Calculations on ordered Sn0.5Ge0.5 (P-3m1, no. 164) (under 1 GPa) with DFT-HSE06 yield a calculated band gap of 0.00 eV. With DFT-HSE06, we obtain for FeRuTiGe (F-43m, no. 216) a calculated band gap of 1.33 eV. Calculations on RhZrTi4 (P4/mmm, no. 123) with r2SCAN+SOC yield a calculated band gap of 0.00 eV. With DFT-HSE06, we obtain for InCaSiH (P3m1, no. 156) a calculated band gap of 0.82 eV. Calculations on CaSr2BaSe4 (P2/m, no. 10) (under uniaxial strain of -3% in the [100] direction, other dimensions fixed) with DD-RSH-CAM yield a calculated band gap of 3.45 eV. With vdW-DF3-opt2, we obtain for AuMoHf2 (P4/mmm, no. 123) a calculated band gap of 0.00 eV. Calculations on Ga4Pb3CdO10 (P1, no. 1) with DFT-HSE06 yield a calculated band gap of 3.32 eV. With HSE06+D3(BJ), we obtain for rhombohedral WS2 (under uniaxial strain of +2.4% in the [11-20] direction) a calculated band gap of 1.49 eV. In the lab, unstrained WS2 (3R, R3m) shows an optical gap of 2.07 eV. With DFT-HSE06, we obtain for GaAlAsSb (R3m) a calculated band gap of 0.18 eV. With GLLB-SC, we obtain for SrSiN2 (I-42d, no. 122) a calculated band gap of 6.10 eV. When SrSiN2 (P21/c) is measured, the band gap is 4.2 eV (powder, diffuse reflectance). With GAM, we obtain for Hg3Cd3S2Se4 (P1, no. 1) a calculated band gap of 0.00 eV. With r2SCAN+rVV10, we obtain for Hg3MgS2Se2 (R3m, no. 160) a calculated band gap of 0.00 eV. With DD-r2SCANH, we obtain for AlBiSbInO6 (R3) (at 2 GPa) a calculated band gap of 4.83 eV. With MS2, we obtain for PbFe5 (P-3m1, no. 164) a calculated band gap of 0.00 eV. With HSE12s, we obtain for ZrSSe (P3m1) (+3% biaxial strain in the (0001) plane, other dimensions held) a calculated band gap of 1.58 eV. Experiment gives unstrained ZrSSe (alloy, P-3m1) a band gap of 1.32 eV (optical absorption). Calculations on FePTe (P21/c, no. 14) with N12 yield a calculated band gap of 0.77 eV. With DFT (LDA), we obtain for lithium niobate-type TiMgO3 a calculated band gap of 3.46 eV. Experimentally, TiMgO3 (geikielite, R-3) has a band gap of 3.7 eV. Calculations on RbIrS2 (R-3m) with CAM-B3LYP yield a calculated band gap of 5.27 eV. Calculations on Ga2PdPtTi2 (P-6m2, no. 187) (under 16 GPa) with WC yield a calculated band gap of 0.00 eV. Calculations on InAg8Au2Sb (C2/m, no. 12) (under 2.5 GPa) with DFT-r2SCAN yield a calculated band gap of 0.00 eV. Calculations on TaRuPtPd (Pmmm) with TM yield a calculated band gap of 0.00 eV. With HSE06+D3(BJ), we obtain for ordered TaTe0.25Se1.75 (P3m1, no. 156) a calculated band gap of 0.00 eV. With optB86b-vdW, we obtain for YSI (R-3m, no. 166) a calculated band gap of 2.38 eV. Calculations on Al2CuNi (P3m1, no. 156) with HSE12+SOC yield a calculated band gap of 0.00 eV. With HISS, we obtain for Pb2Si2CGe3 (Cm) a calculated band gap of 0.00 eV. Calculations on ordered In0.6Al0.4N (Imm2, no. 44) with DFT-HSE06 yield a calculated band gap of 1.80 eV. As measured, In0.6Al0.4N (alloy, P63mc) has an optical gap of 2.3 eV (film, 298 K, apparent gap, high residual carrier concentration, optical transmittance). Calculations on CaAsH (P21/m, no. 11) with DFT-r2SCAN yield a calculated band gap of 0.67 eV. Calculations on CoTiSi (P-62m, no. 189) with HISS yield a calculated band gap of 0.00 eV. With DFT-HSE06, we obtain for W2ZrTa3 (P4/mmm, no. 123) (under uniaxial strain of +3% in the [001] direction, other dimensions fixed) a calculated band gap of 0.00 eV. With DFT-PBEsol, we obtain for Al3In3N2As4 (P3m1, no. 156) a calculated band gap of 0.00 eV. Calculations on Ta2SrSi2C (P4/mmm, no. 123) with DFT-HSE06 yield a calculated band gap of 0.00 eV. With DFT-HSE06, we obtain for PtPdSr2 (R3m, no. 160) a calculated band gap of 0.00 eV.